- tetragonal RbLaTa$_2$O$_7$ (No. 123): HSE06 calculated energy gap 3.85 eV [experiment: band gap 3.88 eV (powder, diffuse reflectance)]
- monoclinic Y$_{15}$FeO$_{16}$(O$_2$)$_8$ (No. 8): PBE0 calculated energy gap 4.54 eV
- monoclinic SrSb$_2$O$_4$ (No. 12): DD-r2SCANH with spin-orbit coupling calculated energy gap 4.84 eV
- cubic NaSrHfNbO$_6$ (No. 216): HSE06 calculated energy gap 4.00 eV
- rhombohedral Bi$_3$InTe$_6$ (No. 160): HSE06 calculated energy gap 0.51 eV
- tetragonal In$_2$SeS$_2$ (No. 109): an optimally tuned hybrid with spin-orbit coupling calculated energy gap 3.39 eV
- ordered chalcopyrite ZnSnP$_2$: HSE06 calculated energy gap 1.73 eV [experiment: band gap 1.45 eV (298 K)]
- rhombohedral MgFe(CO$_3$)$_2$ (No. 148): HSE06 calculated energy gap 3.94 eV
- anti-K2NiF4-type Ca$_4$Bi$_2$O: DD-r2SCANH with spin-orbit coupling calculated energy gap 1.12 eV
- monoclinic LiCd$_2$InSe$_4$ (No. 8): HSE06 calculated energy gap 1.67 eV
- AgCd2GaS4 (Pmn21): DD-RSH-CAM with spin-orbit coupling calculated energy gap 2.81 eV [experiment: optical gap 2.15 eV (orthorhombic, 300 K)]
- rhombohedral Pb$_4$Bi$_2$Te$_7$ (No. 166): HSE06 calculated energy gap 0.98 eV
- rhombohedral Ho$_6$OsO$_{12}$ (No. 148): HSE06 (remark: 4f levels left out) calculated energy gap 1.35 eV
- Ag2HgSnSe3S (Cm): HSE06+D3 calculated energy gap 0.61 eV
- monoclinic Mg$_{18}$Hg$_{17}$ZnS$_{36}$ (No. 5): r2SCANh calculated energy gap 2.15 eV
- tetragonal TlIn$_3$Se$_4$ (No. 97): G0W0 with spin-orbit coupling calculated energy gap 1.07 eV
- orthorhombic Ba$_2$CdAs$_2$ (No. 72): DD-RSH-CAM with spin-orbit coupling calculated energy gap 1.26 eV
- monoclinic CdRuTe$_4$ (No. 10): HSE06 calculated energy gap 0.00 eV
- orthorhombic SrMgF$_4$ (No. 36): HSE06 calculated energy gap 9.15 eV
- Cu2GaAlS4 (I-4): HSE06 calculated energy gap 2.61 eV
- monoclinic ordered Zn$_2$Hf$_{0.875}$Zr$_{0.125}$O$_4$ (No. 12): r2SCANh calculated energy gap 4.27 eV
- tetragonal ordered MgTe$_{0.6}$Se$_{0.4}$ (No. 119): HSE06 calculated energy gap 3.04 eV
- K2TiS3 (C2/c): r2SCAN+rVV10 calculated energy gap 1.43 eV
- monoclinic Zn(C$_4$H$_6$N$_2$)(HPO$_3$) (No. 14): HSE06 calculated energy gap 5.71 eV